Calculated properties

We ran MS2 on Co2Al5 (P63/mmc) and found that its Co spin moment is 0.00 μB.
When CTGS (calcium tantalum gallium silicate) is calculated with HSEsol, the high-frequency dielectric constant ε∞ is 3.17.
When NaBa2Cu3S5 (C2/m) is calculated with PBE+D3, the formation energy from the elements is -1.07 eV per atom.
When empressite (AgTe) is calculated with r2SCAN+D4, the calculated bandgap is 0.56 eV. Experimentally, it has a band gap of 0.73 eV (orthorhombic).
We ran SCAN on ZrI3 (Pmmn) and found that its volume per atom is 40.9 A^3/atom. Measurements on ZrI3 (P63/mcm) find a volume of 37.78 Å³/atom (diffraction).
We ran revPBE on RbPb2Br5 (I4/mcm) and found that its formation energy from the elements is -1.14 eV per atom.
When alpha-manganese(II) molybdate is calculated with revPBE+D3 (remark: D3 may have made this false), the lattice parameter a is 10.464 Å, the unit-cell parameter b is 9.457 Å, the length of lattice vector c is 7.132 Å and the β is 106.82 °. Measurements on it find a = 10.469, b = 9.516, c = 7.143 Å (single crystal, single-crystal X-ray diffraction, on the paper's own axes).
When Ni2B (I4/mcm) is calculated with BEEF-vdW, with its ensemble's spread, the formation energy from the elements is -0.25 eV per atom. Experiment gives it a formation enthalpy of -63.8 kJ/mol (tetragonal, 298 K).
We ran MACE-MPA-0 (a learned potential that was trained on PBE), at its own relaxed structure and not DFT's on 2H-gallium monosulfide and found that its volume per atom is 24.0 A^3/atom. As measured, it has a volume of 21.57 Å³/atom (diffraction).
When Pb7O4(BO3)Br3 (C2/c) is calculated with DFT-PBE (remark: it relaxed far from the starting structure), the formation energy from the elements is -1.31 eV per atom.
We ran B3LYP on BaAl4Se7 (Pc) and found that its formation energy from the elements is -1.40 eV per atom.
We ran vdW-DF3-opt2 on huntite-type yttrium aluminium borate and found that its lattice parameter a is 9.324 Å and its length of lattice vector c is 7.229 Å. When it is measured, a = 9.295, c = 7.243 Å (huntite type, single crystal, X-ray diffraction).
When omeiite (OsAs2) is calculated with rVV10, the volume per atom is 18.0 A^3/atom. When it is measured, the volume is 16.66 Å³/atom (298 K, diffraction).
When titanium(III) nitride is calculated with vdW-DF3-opt2, the longitudinal wave velocity vl is 10.1 km/s, the transverse sound speed cT is 6.02 km/s and the Debye temperature is 935 K. As measured, it has a longitudinal speed of sound of 9.4 km/s (Brillouin scattering), a transverse speed of sound of 5.72 km/s (Brillouin scattering) and a Debye temperature of 650 K.
When A15 Cr3Ir is calculated with DFT (LDA), the lattice parameter a is 4.557 Å. When Cr3Ir (Pm-3n) is measured, a = 4.685 Å (experimental value quoted from ICSD 102780).
When orthorhombic terbium manganite is calculated with DFT-r2SCAN (remark: without LO-TO splitting), the top zone-centre optical mode is 649 cm-1. In experiments on it, the highest zone-centre phonon is 612.2 cm⁻¹ (powder, polarized micro-Raman at room temperature).
When trirutile cobalt(II) antimonate is calculated with DFT-r2SCAN (remark: in its own antiferromagnetic order), the net magnetization is 0.00 μB per atom.
When dicalcium germanide (Pnma) (based on the r2SCAN crystal structure) is calculated with DFT-HSE06, the calculated bandgap is 0.74 eV.
We ran HSEsol on CsSbSe2 (P21/c) and found that its formation energy from the elements is -0.78 eV per atom.
We ran PET-MAD (a learned potential that was trained on r2SCAN), at its own relaxed structure and not DFT's on Rh2O3 (R-3c) and found that its formation energy from the elements is -0.89 eV per atom. Experiment gives Rh2O3 (phase not stated) a formation enthalpy of -383 kJ/mol (298 K).
When eta-Ti4Ni2O is calculated with DFT-HSE06, the net magnetization is 0.51 μB per atom.
When potassium orthotungstate (C2/m) is calculated with DFT-PBEsol, the formation energy from the elements is -2.22 eV per atom. In experiments on K2WO4 (C2/m), the formation enthalpy is -1581 kJ/mol.
We ran PBE0 on Lu5Sn3 (P63/mcm) and found that its volume per atom is 26.5 A^3/atom.
When graphite (C) (P63/mmc) is calculated with BEEF-vdW, the lattice parameter a is 2.465 Å and the length of lattice vector c is 7.405 Å. Experiment gives C (P63/mmc) a = 2.46, c = 6.74 Å (graphite).
We ran G0W0@PBE on cristobalite-type boron orthophosphate (I-4) (based on the r2SCAN crystal structure) and found that its calculated Eg (direct) is 11.18 eV.
When CuV2S4 (Fd-3m) is calculated with r2SCANh, the lattice parameter a is 9.887 Å. When it is measured, a = 9.804 Å (spinel).
We ran LAK on zinc monoselenide (based on the r2SCAN crystal structure) and found that its calculated Eg (direct) is 2.32 eV. When it is measured, the band gap is 2.6 eV (0 K).
When Na2Ti2Sb2O (I4/mmm) is calculated with r2SCAN+D4 (remark: in its own antiferromagnetic order), the net magnetization is 0.00 μB per atom.
We ran PBE0 on HfB2O5 (P21/c) and found that its elastic modulus C33 is 464 GPa, its elastic modulus C44 is 160 GPa and its elastic modulus C66 is 133 GPa.
When D022 VAl3 (I4/mmm) is calculated with DFT-PBE, the net magnetization is 0.00 μB per atom.
We ran GLLB-SC on Ba2InSbSe5 (Cmc21) (using the r2SCAN-rVV10 relaxed structure) and found that its calculated bandgap is 1.55 eV. As measured, it has a band gap of 1.92 eV (powder).
We ran rev-vdW-DF2 on cesium sulphate (Pnma) (remark: without LO-TO splitting) and found that its top zone-centre optical mode is 1083 cm-1.